Within hybrid DFT (HSE06), wurtzite GaP [P63mc] is found to have a calculated least direct gap of 2.20 eV and a calculated band gap with spin-orbit coupling of 2.17 eV. In experiments on GaP (P63mc), the band gap is 2.19 eV (nanostructure, film, 10 K, photoluminescence excitation).
Within hybrid DFT (HSE06), BaGa2GeS6 [P1] is found to have a calculated least direct gap of 3.91 eV and a calculated band gap with spin-orbit coupling of 3.83 eV. As measured, BaGa2GeS6 (alloy, R3) has a band gap of 3.23 eV. As measured, BaGa2GeS6 (trigonal, R3) has a band gap of 3.26 eV.
Within DFT (r2SCAN), La₂Ti₂SiO₉ [C2/m] is found to have a calculated least direct gap of 3.11 eV.
Sr₃Sc₂O₆ [I4/mmm] was studied in hybrid DFT (HSE06), where its calculated least direct gap equals 4.06 eV and its calculated band gap with spin-orbit coupling equals 4.06 eV.
Sr₃Mg₈Sc(PO₄)₈ [P3] was studied in PBE0, where its calculated least direct gap equals 1.84 eV, its density equals 2.97 g/cm³ and its energy above competing phases equals 50 meV/atom.
MgCd₂Se₃ [Imm2] was studied in hybrid DFT (HSE06), where its calculated least direct gap equals 2.16 eV.
PrZrO₂N [P2₁/c] was studied in hybrid DFT (HSE06) (remark: 4f levels left out), where its calculated least direct gap equals 3.18 eV.
Y2Hf2O5Se2 [I4/mmm] was studied in hybrid DFT (HSE06), where its calculated least direct gap equals 3.04 eV and its calculated band gap with spin-orbit coupling equals 2.88 eV.
Within hybrid DFT (HSE06), Cu₂HgSiSe₂S₂ [C2] is found to have a calculated least direct gap of 1.20 eV and a calculated band gap with spin-orbit coupling of 1.19 eV.
BaTa2O6 [Fm-3m] was studied in hybrid DFT (HSE06), where its calculated least direct gap equals 3.45 eV, its calculated band gap with spin-orbit coupling equals 3.32 eV, its density equals 7.84 g/cm³ and its energy above competing phases equals 83 meV/atom. Experimentally, BaTa2O6 (hexagonal, P6/mmm) has a density of 7.65 g/cm³ (experimental density). Experimentally, BaTa2O6 (orthorhombic) has a band gap of 4.1 eV. Experimentally, BaTa2O6 (tetragonal, P4/mbm) has a band gap of 3.8 eV.
GaGeTe [R-3m] was studied in hybrid DFT (HSE06), where its calculated least direct gap equals 0.67 eV and its calculated band gap with spin-orbit coupling equals 0.58 eV.
Cd4BeTe5 [R3m] was studied in hybrid DFT (HSE06), where its calculated least direct gap equals 1.78 eV.
BiCuOSe [P4/nmm] was studied in hybrid DFT (HSE06), where its calculated least direct gap equals 1.26 eV, its calculated band gap with spin-orbit coupling equals 0.74 eV, its density equals 8.83 g/cm³ and its energy above competing phases equals -43 meV/atom. Measurements on it find a band gap of 0.82 eV (powder, infrared diffuse reflectance) and a density of 8.9 g/cm³ (298 K, theoretical density from unit cell).
Sn₂O₃ [P2₁/c] was studied in hybrid DFT (HSE06), where its calculated least direct gap equals 2.61 eV.
Within DFT (r2SCAN), SrGaSbO₅ [P1̄] (no spin) is found to have a calculated least direct gap of 3.02 eV.
Within hybrid DFT (HSE06), SrBiO3 [P21/c] is found to have a calculated least direct gap of 2.26 eV, a density of 7.45 g/cm³ and an energy above competing phases of 11 meV/atom.
Within hybrid DFT (HSE06), CdI2-type HfS₂ is found to have a calculated least direct gap of 2.81 eV.
Within hybrid DFT (HSE06), Zn2SnO4 [P4322] is found to have a calculated least direct gap of 3.25 eV and a calculated band gap with spin-orbit coupling of 3.25 eV.
BiAsSe₃ [R3m] was studied in hybrid DFT (HSE06), where its calculated least direct gap equals 0.77 eV.
KAg₂AsO₄ [I4̄2m] was studied in hybrid DFT (HSE06), where its calculated least direct gap equals 2.76 eV.
Ca₂AgSbO₆ [P2₁/c] was studied in hybrid DFT (HSE06), where its calculated least direct gap equals 2.75 eV.
Within hybrid DFT (HSE06), GdTeBr [Pmmn] is found to have a calculated least direct gap of 2.31 eV and a calculated band gap with spin-orbit coupling of 2.01 eV.
Within hybrid DFT (HSE06), Mg₃SeS₂ [Cc] is found to have a calculated least direct gap of 4.07 eV, a calculated band gap with spin-orbit coupling of 4.01 eV, a density of 2.51 g/cm³ and an energy above competing phases of 21 meV/atom.
Within hybrid DFT (HSE06), BaTa₆O₁₆ [Amm2] is found to have a calculated least direct gap of 4.45 eV and a calculated band gap with spin-orbit coupling of 3.72 eV.
KCaP [P4/nmm] was studied in hybrid DFT (HSE06), where its calculated least direct gap equals 2.63 eV.
Within HSE06+D3, tetragonal rutile SnO₂ is found to have a calculated least direct gap of 3.13 eV, a calculated band gap with spin-orbit coupling of 3.13 eV, a density of 7.06 g/cm³ and an energy above competing phases of -527 meV/atom. Experimentally, it has a band gap of 3.5 eV (n-type electrode), a band gap of 3.6 eV (300 K, optical) and a density of 6.95 g/cm³ (cassiterite, single crystal).
K₂CdSnO₄ [C2] was studied in r²SCAN+rVV10, where its calculated least direct gap equals 2.22 eV.
Within hybrid DFT (HSE06), pyrochlore Hg₂Nb₂O₇ is found to have a calculated least direct gap of 2.65 eV, a density of 8.13 g/cm³ and an energy above competing phases of 4 meV/atom.
Within hybrid DFT (HSE06), K₂Li₂SnTe₄ [Fmm2] is found to have a calculated least direct gap of 1.93 eV and a calculated band gap with spin-orbit coupling of 1.56 eV.
Within hybrid DFT (HSE06), MgCr₂F₁₂ [R3̄] is found to have a calculated least direct gap of 2.65 eV.
Sb2Te2S [R-3m] was studied in hybrid DFT (HSE06), where its calculated least direct gap equals 0.46 eV.
Within r²SCAN+U, CdNiFe4O8 [R3m] is found to have a calculated least direct gap of 2.10 eV.